Simulation summary

HfW3C2As2 (P3m1), in the unit cell of HfTa3C2As2; PBEsol; electronic density of states near the Fermi level (within about 0.2 eV) 0.482 states/eV per atom
RhPt (P4/mmm); r²SCAN; volume per atom 14.5 Å³/atom
SrCuSb (P6_3/mmc); SevenNet-l3i5 (machine-learned potential); highest zone-center phonon frequency of the computed cell 148.4 cm⁻¹
La2Al3Si (Pmm2); PBEsol; theoretical bandgap 0.00 eV
W2Ta2Si7Ge (I4mm); MS-PBEl; electronic density of states near the Fermi level (within about 0.4 eV) 0.224 states/eV per atom
Y6N3S2O (C2/m); SevenNet-l3i5 (machine-learned potential); formation enthalpy -1.98 eV per atom
Ta2VN3 (P-62c); PBEsol; formation enthalpy -1.26 eV per atom
BaSnN2 (P4/nmm); HISS; theoretical minimum direct energy gap 1.643 eV
Ba2Mn3As2O2 (I-4m2); PBEsol; formation enthalpy -1.29 eV per atom
Sc6Co2Ni3Pt (I4mm); PBEsol; bulk modulus B 127 GPa
Ba2BiNbO6 (C2/m); SCAN+rVV10; theoretical minimum direct energy gap 2.375 eV; vs expt.: Ba2BiNbO6 (double perovskite, R-3): smallest direct gap = 3.24 eV (film, UV-vis transmission and reflection)
TaMo4 (I4/m), +3.6% (001) biaxial strain; OFR2; electronic density of states near the Fermi level (within about 0.2 eV) 0.528 states/eV per atom; E_strained − E_unstrained 60.11 meV atom⁻¹; mean in-plane stress (negative in compression) 16.16 GPa
RuCuAl (P-3m1); r²SCAN; volume per atom 12.8 Å³/atom
FeCuP (P4/nmm); PBEsol; wavenumber of the lowest-lying optical phonon at the Brillouin zone centre (negative if imaginary) 76.52 cm⁻¹
TaNiAs (P-62m); MACE-MPA-0 (machine-learned potential); wavenumber of the lowest-lying optical phonon at the Brillouin zone centre (negative if imaginary) 71.92 cm⁻¹
YTaAl (P4/nmm); PBEsol; formation enthalpy -0.19 eV per atom
PdMn7 (Fm-3m); r²SCAN (remark: doubtful); magnetic moment per atom 2.39 μ_B/atom
Ba2Cd2In (Immm); PET-MAD-S 1.6 (machine-learned potential); bulk modulus B 27 GPa
KAuC2 (P4_2/mmc); PBEsol; wavenumber of the lowest-lying optical phonon at the Brillouin zone centre (negative if imaginary) 25.13 cm⁻¹; ⟨ε∞⟩ 4.303; directionally averaged long-wavelength refractive index 2.075; birefringence (ne − no) -0.396
MgTa2O6 (C2/m); r²SCAN; volume per atom 12.4 Å³/atom; vs expt.: MgTa2O6 (P42/mnm): volume = 11.38 Å³/atom (diffraction)
InAl5P4As2 (P3m1); rMS-RPBEl; formation enthalpy -0.53 eV per atom
Cd2InAl3O8 (R-3m); PBEsol; C13 114.3 GPa; C33 359.2 GPa; C44 55.27 GPa; Poisson's ratio (Hill) 0.325; vL (polycrystal) 6.651 km/s; polycrystalline shear wave velocity 3.384 km/s
PrAgGa2Al (I-4m2); PBEsol; electronic density of states near the Fermi level (within about 0.2 eV) 1.698 states/eV per atom; spin polarization around the Fermi energy 83.65 %; largest on-site spin moment 2.116 μ_B
Ca3Ga3Ge2SbO14 (P321); r²SCAN (remark: doubtful); hole effective mass (harmonic mean over directions) 4.443 m_0
ZrNbAlC (P63mc); HISS; theoretical bandgap 0.00 eV
MgYAuGa (F-43m); PET-MAD-S 1.6 (machine-learned potential) (remark: without LO-TO splitting); top zone-centre optical mode 208 cm⁻¹
Cs2AuBr (Fm-3m); vdW-DF3-opt2 (remark: without LO-TO splitting); top zone-centre optical mode 77 cm⁻¹
Ba3BeN2O (P4/mmm); PBEsol; theoretical bandgap 0.41 eV
Mo2RuAl9 (P312); PBEsol (remark: without LO-TO splitting); top zone-centre optical mode 380 cm⁻¹
In2Al2PSb3 (P-4m2); LDA; formation enthalpy -0.14 eV per atom
CsKRb2Na4Te4 (I4mm); PBEsol; GH 8.50 GPa; polycrystalline Young's modulus (Hill) 21.88 GPa; C11 29.76 GPa; C12 7.95 GPa; C13 13.27 GPa
HfSeH2 (R-3m); LDA (VWN); theoretical bandgap 0.40 eV